Computed values

SCAN0 gives As1 B3 P2 (space group Pmm2) (at 4 GPa) a computed lowest direct bandgap of 2.778 eV.
GW (G0W0@r2SCAN) gives Br5 Rb2 S1 Ta1 (space group I4mm) (same cell size and shape as Cs$_{2}$TaSBr$_{5}$) a computed lowest direct bandgap of 4.177 eV.
DFT (PBEsol) predicts that B2 Cd1 O14 P2 Zn5 (space group P1) has a computed lowest direct bandgap of 3.079 eV.
HLE17 gives Ge1 O1 Pt1 (space group Pca2$_{1}$) a computed lowest direct bandgap of 1.166 eV.
DFT (r2SCAN) gives chalcopyrite cadmium silicon diarsenide (space group I$\bar{4}$2d) (-1% [001] uniaxial strain) a computed lowest direct bandgap of 1.080 eV. Experiment gives unstrained CdSiAs2 (chalcopyrite, I-42d) a band gap of 1.55 eV (at Γ).
LDA (VWN) gives Ge1 O4 Si1 (space group Cmmm) (same cell size and shape as SnSiO$_{4}$) a computed lowest direct bandgap of 1.064 eV.
DFT (r2SCAN) gives KLaHf2O6 (space group P4/mmm) a computed lowest direct bandgap of 4.279 eV.
LAK predicts that SeO$_{3}$ (selenium(VI) oxide) (space group P$\bar{4}$2$_{1}$c) (at 4 GPa) has a computed lowest direct bandgap of 3.164 eV.
mTASK predicts that CH$_{6}$BF$_{4}$N$_{3}$ (space group R3m) has a computed lowest direct bandgap of 7.901 eV. Measurements on it find an optical gap of 6.42 eV (UV transmission cut-off edge).
hybrid DFT (HSE06) gives Al1 As2 In4 P3 (space group I$\bar{4}$m2) a computed lowest direct bandgap of 1.430 eV.
HSE06+D3(BJ) gives C$_{3}$H$_{6}$N$_{8}$ (space group P$\bar{1}$) a computed lowest direct bandgap of 5.274 eV.
mBEEF predicts that Ag3 O1 P1 Te3 (space group Cm) has a computed lowest direct bandgap of 0.907 eV.
hybrid DFT (HSE06) gives Al2 S1 Te2 (space group Imm2) a computed lowest direct bandgap of 3.477 eV, a Hill shear modulus of 16.80 GPa, an E$_{VRH}$ of 40.69 GPa, a ν$_{H}$ of 0.211, an isotropic aggregate V$_{P}$ of 3.465 km s⁻¹ and an aggregate shear-wave velocity V$_{S}$ of 2.098 km s⁻¹.
DD-RSH-CAM predicts that CTe$_{2}$ (carbon ditelluride) (space group R$\bar{3}$c) has a computed lowest direct bandgap of 2.056 eV.
hybrid DFT (HSE06) gives Ga5 N3 O3 (space group Pmm2) a computed lowest direct bandgap of 3.256 eV.
r2SCAN+D3(BJ) gives OsO4 (space group I-42m) a computed lowest direct bandgap of 3.598 eV.
hybrid DFT (HSE06) gives Ag$_{2}$Te (disilver telluride) (space group Cmcm) (remark: doubtful: it relaxed to a cell whose proportions differ from the given one's by over 8%) a computed lowest direct bandgap of 1.236 eV, a Hill shear modulus of 7.10 GPa, an E$_{VRH}$ of 19.04 GPa, a ν$_{H}$ of 0.341, an isotropic aggregate V$_{P}$ of 2.097 km s⁻¹ and an aggregate shear-wave velocity V$_{S}$ of 1.029 km s⁻¹.
LAK predicts that Al1 Lu2 Nb1 O7 (space group Cm) has a computed lowest direct bandgap of 4.390 eV.
PBE0 predicts that Zn7HgSe7Te (space group P3m1) (+1% uniaxial strain along [0001]) has a computed lowest direct bandgap of 1.683 eV.
HSE06+D3 gives C$_{7}$H$_{4}$Cl$_{2}$O (space group P2$_{1}$) a computed lowest direct bandgap of 3.846 eV.
hybrid DFT (HSE06) predicts that Ba$_{2}$In$_{2}$O$_{5}$ (barium indium oxide) (space group P2$_{1}$/c) has a computed lowest direct bandgap of 3.505 eV and a median of the energy distribution of optical transitions of 9.437 eV. As measured, Ba2In2O5 (Ima2) has an optical gap of 2.94 eV (at an unstated temperature, by diffuse reflectance spectroscopy, on a polycrystal).
DFT (LDA) gives antifluorite dimagnesium germanide (+1% [001] uniaxial strain) (remark: doubtful: the gap is so narrow that the bands may be crossed or inverted) a computed lowest direct bandgap of 0.862 eV. As measured, unstrained Mg2Ge (fluorite, Fm-3m) has a smallest direct gap of 1.6 eV (Γ15 to Γ1 transition, from optical spectra).
vdW-DF2 predicts that ZrW2S8 (space group P-3m1) has a computed lowest direct bandgap of 0.743 eV.
HSE06@PBE gives Ge1 Si13 (space group Cm) (under uniaxial strain of +1.6% in the [010] direction, other dimensions fixed) a computed lowest direct bandgap of 1.355 eV.